Computed values

According to PBE+D3(BJ), monoclinic SSeW (Cm) (-1.6% biaxial strain in the (100) plane) has a volume of 18.2 Å³ per atom. According to MACE-MPA-0 (machine-learned potential), MgZnO2 (Pmn21) has a volume of 12.3 Å³ per atom. At the PET-OMat-S (machine-learned potential) level, orthorhombic O<sub>6</sub>Si<sub>2</sub>Sn (C222) (+1.5% biaxial strain in the (001) plane) shows a volume of 16.7 Å³ per atom. According to PET-OMat-S+D3(BJ) (machine-learned potential), monoclinic ordered Ga<sub>0.5</sub>Al<sub>0.5</sub>Sb (Cm) has a volume of 29.0 Å³ per atom. At the DFT-PBEsol level, Al2InGa3As6 (P31m) (-0.8% biaxial strain in the (0001) plane) shows a volume of 23.3 Å³ per atom. At the DFT-PBE level, rhombohedral BiO<sub>6</sub>Pb<sub>2</sub>Ta (R-3) (-2% uniaxial strain along [11-20]) shows a volume of 15.5 Å³ per atom. According to PET-OMAD-S (machine-learned potential), TiZrN2 (P-6m2) has a volume of 10.5 Å³ per atom. At the SevenNet-0 (machine-learned potential) level, monoclinic Ge<sub>2</sub>Ni<sub>3</sub>PdSi<sub>2</sub> (Pm) shows a volume of 13.7 Å³ per atom. At the DFT-PBE level, hexagonal Co<sub>3</sub>Pd<sub>2</sub>Y (P6<sub>3</sub>22) shows a volume of 15.2 Å³ per atom. At the DFT-PBE level, hexagonal C<sub>3</sub>GaNb<sub>2</sub>V<sub>2</sub> (P6<sub>3</sub>/mmc) shows a volume of 11.8 Å³ per atom. At the DFT-PBEsol level, tetragonal BiK<sub>2</sub>O<sub>6</sub>Ta (P4/mmm) (at 4 GPa) shows a volume of 13.3 Å³ per atom. At the bond-order (force field) level, tetragonal Cd<sub>3</sub>SeTe<sub>2</sub> (I-4m2) shows a volume of 31.7 Å³ per atom. At the DFT-PBEsol level, cubic C<sub>4</sub>TaTi<sub>3</sub> (Pm-3m) shows a volume of 10.2 Å³ per atom. At the DFT-PBEsol level, orthorhombic MoReS<sub>2</sub>Te<sub>2</sub> (Imm2) (+2% biaxial strain in the (010) plane) shows a volume of 21.8 Å³ per atom. At the DFT-r2SCAN level, rhombohedral O<sub>2</sub>PbSn (R3m) (+1.5% biaxial strain in the (0001) plane) shows a volume of 18.5 Å³ per atom. According to PBE+D3(BJ), trigonal ordered WS<sub>0.75</sub>Se<sub>1.25</sub> (P3m1) (-2% biaxial strain in the (0001) plane) has a volume of 18.3 Å³ per atom. At the rev-vdW-DF2 level, MgSnO2 (P21/m) shows a volume of 16.2 Å³ per atom. According to PET-OMat-S (machine-learned potential), trigonal Cd<sub>3</sub>Mg<sub>3</sub>S<sub>5</sub>Se (P3m1) has a volume of 25.2 Å³ per atom. At the PET-OMat-S (machine-learned potential) level, tetragonal NiPdZn<sub>2</sub> (P4/mmm) shows a volume of 13.2 Å³ per atom. At the DFT-PBE level, rhombohedral ordered PbS<sub>0.5</sub>Se<sub>0.5</sub> (R-3m) shows a volume of 28.4 Å³ per atom. According to GFN1-xTB (tight binding), orthorhombic NbO<sub>8</sub>Ti<sub>3</sub> (Immm) (-1.5% biaxial strain in the (001) plane) has a volume of 9.2 Å³ per atom. According to SevenNet-l3i5 (machine-learned potential), orthorhombic ordered Ba<sub>0.5</sub>Sr<sub>0.5</sub>Zr<sub>0.5</sub>Ti<sub>0.5</sub>O<sub>3</sub> (Pmm2) has a volume of 14.1 Å³ per atom. According to DFT-PBE, Zn2SeS (P-4m2) has a volume of 21.7 Å³ per atom. At the vdW-DF-cx level, NbWSTe3 (P3m1) shows a volume of 23.8 Å³ per atom. According to DFT (LDA), trigonal ordered Sn<sub>1.5</sub>Si<sub>0.5</sub>C (P3m1) has a volume of 18.3 Å³ per atom. According to GFN1-xTB (tight binding), trigonal PtS<sub>2</sub> (P-3m1) (+0.8% uniaxial strain along [1-100]) has a volume of 16.6 Å³ per atom. Experiment gives unstrained PtS2 (P-3m1) a volume of 18.26 Å³/atom (diffraction). At the DFT-PBEsol level, trigonal Au<sub>2</sub>CuIn<sub>3</sub> (P3m1) shows a volume of 20.4 Å³ per atom. According to r2SCAN+rVV10, hexagonal BrPW (P-6m2) (at 1 GPa) has a volume of 18.3 Å³ per atom. At the DFT (LDA) level, wurtzite ZnO (P63mc) shows a volume of 11.4 Å³ per atom. In experiments on it, the volume is 11.90 Å³/atom (298 K, diffraction). According to DFT-PBEsol, orthorhombic ordered W<sub>0.5</sub>Mo<sub>0.5</sub>O<sub>3</sub> (Imma) has a volume of 13.9 Å³ per atom. At the SevenNet-0+D3(BJ) (machine-learned potential) level, tetragonal CdKSb (P4/nmm) (+1.5% uniaxial strain along [110]) shows a volume of 31.4 Å³ per atom. At the DFT-PBEsol level, orthorhombic B<sub>2</sub>CoFe<sub>2</sub>Ni (Pma2) (+0.5% biaxial strain in the (001) plane) shows a volume of 8.6 Å³ per atom.